Calculated properties

NiRh4La2As3 (C222, #21), Au atom occupying a Rh lattice site (AuRh) (site 2 of 3), 1 of 12 replaced by BEEF-vdW (remark: doubtful: it includes the strain energy of another functional's geometry) => substitution energy 1.3 eV
Al3Ga5P2As6 (Pm, #6) by rev-vdW-DF2 => calculated largest E_g near the Fermi energy 0.963 eV, calculated HOMO-LUMO energy gap ΔE_HL 0.963 eV
CaMg2Pt9 (R-3m), neutral Mg vacancy, 36-atom cell, from the pure elements by PET-MAD-S 1.6 (machine-learned potential) => energy of formation 2.9 eV
Ni2B (I4/mcm, #140), Cl atom occupying a B lattice site (ClB), 1 of 8 replaced by r²SCAN => length of lattice vector a 4.988 Å, cell length c 4.356 Å, mean dopant-site bond length (CN = 10) 2.317 Å, change in cell volume per atom 5.925 %
OsSi2 (Cmce) by HISS => calculated E_g 1.7 eV [experiment: band gap = 1.4 eV (thermal activation of high-temperature resistivity)]
NbPt3Ni8 (P3m1), neutral B interstitial, 36-atom cell, from the pure elements by PET-OMat-S (machine-learned potential) => energy of formation 0.2 eV
Zn2Cd3SeTe4(010) slab (Imm2, #44), 4.4 Å thin film by GGA-PBEsol => E_vac − E_CBM 3.7 eV
Cr2WNb (P4/mmm, #123), Hf atom occupying a W lattice site (HfW), 1 of 8 replaced by HSE06 => N(E) within ~0.4 eV of E_F 0.589 states/eV per atom
SrCu2Si2 (I4/mmm), Ag substituting for Cu, 1 in 10 by r²SCAN => length of lattice vector a 4.195 Å, cell length c 9.963 Å, mean dopant-site bond length (CN = 4) 2.553 Å, change in cell volume per atom 1.706 %
Al2NbTi5C4 (P3m1, #156), neutral Ti-on-Al antisite (TiAl) (next to 6 Al, 3 Nb and 3 Ti), 48-atom supercell by HSE06 => N(E) within ~0.4 eV of E_F 0.284 states/eV per atom
Hf2ZrN2 (R3m), O substituting for N (site 1 of 2), 1 in 14 by vdW-DF2 (remark: doubtful: it includes the strain energy of another functional's geometry) => substitution energy -2.0 eV
AlGa2Ag3Se6 (I-4, #82), Zn atom occupying a Ga lattice site (ZnGa) (site 2 of 3), 1 of 4 replaced by r²SCAN => length of lattice vector a 5.994 Å, cell length c 32.96 Å, mean dopant-site bond length (CN = 4) 2.442 Å, change in cell volume per atom -0.463 %
SnGe3S2Se2 (R3m), (11-20) surface, 7.8 Å film by GGA-PBEsol => E_surf 0.3 J/m2
AlGa9Mg2 (P4/mmm, #123), Si atom occupying a Ga lattice site (SiGa) (site 1 of 4), 1 of 18 replaced by GGA-PBEsol => substitution energy 0.6 eV
ZrTiNbN3 (C2/c), (010) surface, 9.3 Å film by HSE06 => N(E) within ~0.2 eV of E_F 0.329 states/eV per atom
L10 FeNi (P4/mmm, #123), Nb atom occupying a Fe lattice site (NbFe), 1 of 16 replaced by GGA-PBEsol => substitution energy -0.3 eV